Simulation summary

Crystal  Symmetry  Case  Functional  Remark  Result  measured
DyCoB  P4/nmm  -  r²SCAN+rVV10  -  barrier to sliding 25.12 meV/Å²; barrier to sliding, at the harder gap if there are two 25.12 meV/Å²  -
1T-CrTe2  -  -  r²SCAN+rVV10  the magnetic order is undecided  largest atomic moment 2.96 μB; magnetisation 0.38 T; size of the spin polarisation at Fermi level 28 %; lead of parallel spins over the best other order 3 meV per magnetic atom  saturation moment per atom 0.7 μB (magnetisation)
In2S5  P21/c, no. 14  -  r2SCAN  -  energy of formation -0.40 eV per atom  -
CsMo3Cl7  P-31c  (2-1-11) surface  r²SCAN+rVV10  -  surface energy 0.24 J/m²  -
TaTi4ZrN8  Amm2, no. 38  -  r2SCAN  -  shear modulus 172 GPa; Young's modulus 426 GPa  -
MoTi4Te4  I4/m, no. 87  -  r2SCAN  -  density 6.40 g/cm³; energy above competing phases -8 meV/atom; cohesive energy 4.46 eV/atom; states at Fermi level 0.23 per eV per atom  -
Ca4Bi2O9  P-3c1  -  r2SCAN  -  depth of the self-trapped hole's level 1.86 eV; hole self-trapping energy 0.58 eV; depth of the level of a hole self-trapped on O 1.86 eV  -
BaCu2Al3  P6/mmm  (21-30) surface  r²SCAN+rVV10  -  surface energy 1.10 J/m²  -
Sn7Co2La3  Cmmm, no. 65  -  r²SCAN+rVV10  -  energy of formation -0.59 eV per atom  -
AlSiSe  R-3m, no. 166  -  r²SCAN+rVV10  -  volume 23.4 Å³ per atom  -
CsKSn2O3  R-3m  (0001) surface  HSE06, as a correction to r²SCAN+rVV10  the crystal distorts in a learned potential  ionisation energy by HSE06 2.64 eV; electron affinity by HSE06 1.00 eV  -
ZrNbB3  Cmcm  -  r2SCAN  -  energy of formation -0.95 eV per atom  -
pyrite-type ZnSe2  -  -  r2SCAN  -  volume 20.9 Å³ per atom  -
La2Cu5Ga3  Pm  -  r2SCAN  -  volume 18.0 Å³ per atom  -
I3Br  P-1  (001) surface  r²SCAN+rVV10  -  surface energy 0.10 J/m²  -
Na2ZnSe2  Ibam  -  G0W0 with spin-orbit coupling  -  computed band gap 3.57 eV  band gap 2.9 eV (powder, diffuse reflectance)
TaNb2C3  C2/m  -  r²SCAN, for its lowest face  -  surface energy 1.61 J/m²; work function 3.61 eV  -
SrNi5As3  Cmcm  (001) surface  the study of adsorption in the RPA (on RPBE's orbitals and structures)  -  energy of CO on one atom less that at its best other site, in the RPA -0.18 eV  -
PbLi2I4  Cmmm, no. 65  -  r²SCAN+rVV10  -  shear modulus 10 GPa; Young's modulus 26 GPa  -
Na3CdRh8O16  Pm  -  r2SCAN  -  computed band gap 0.00 eV  -
TaSmLiKO5  P4/nmm, no. 129  -  r2SCAN  -  free energy of adsorbed OH 1.48 eV; overpotential of oxygen evolution 0.99 V; free energy of the step from OH to O 2.22 eV; distance from 1.6 eV of the free energy of the step from OH to O 0.62 eV  -
ordered HgTe0.25S0.75  Pmn21, no. 31  -  r2SCAN  -  volume 28.2 Å³ per atom  -
AuY5Te4  I4/m, no. 87  -  r²SCAN+rVV10  -  net moment 0.00 μB per atom  -
Cu2YLiSb2  P-3m1, no. 164  -  r²SCAN+rVV10  -  volume 19.3 Å³ per atom  -